When RbMgCuTe₂ in I4̄m2 (ε_[110] = +2%, uniaxial) is calculated with DD-RSH-CAM, the calculated minimum vertical band gap is 3.096 eV.
We ran rev-vdW-DF2 on InB4P3Sb2 in R3m (on the lattice of InB4P3As2) and found that its mean density of states in a window of roughly ±0.2 eV centred on EF is 0.195 states/eV per atom.
When Fe₇InN₂ in Fm3̄m (under biaxial strain of +1.5% in the (001) plane) is calculated with HSE06 (remark: doubtful), the cell volume per atom is 12.0 A^3/atom.
We ran WC on Y3Pt2Hg3 in P-62m and found that its mean density of states in a window of roughly ±0.2 eV centred on EF is 0.629 states/eV per atom.
We ran LDA on NbVI₆ in P3̄1m (uniaxially strained by +1.5% along [112̄0], zero transverse strain) and found that its mean density of states in a window of roughly ±0.2 eV centred on EF is 0.795 states/eV per atom, its DOS spin polarization near EF is 70.08 % and its largest on-site spin moment is 2.265 μ_B.
We ran PBEsol on BaGe₄O₉ in P321 (under biaxial strain of +0.8% in the (112̄0) plane) and found that its cell volume per atom is 13.4 A^3/atom. Measurements on unstrained BaGe4O9 (P3) find a volume of 13.17 Å³/atom (diffraction).
When rhombohedral LaFeO₃ (ε_[112̄0] = +2%, uniaxial) is calculated with r²SCAN (remark: doubtful: the cells may differ in a second way, such as a distortion that only some of them made, so their differences needn't come from the stated change), the mean density of states in a window of roughly ±0.2 eV centred on EF is 0.144 states/eV per atom, the DOS spin polarization near EF is -15.31 % and the strain energy is 2.434 meV atom⁻¹.
When Ni₂Cu₄SnBi₇ in Pm is calculated with MACE-MPA-0 (machine-learned potential), the lowest zone-centre optic mode frequency (negative when imaginary) is 32.66 1/cm.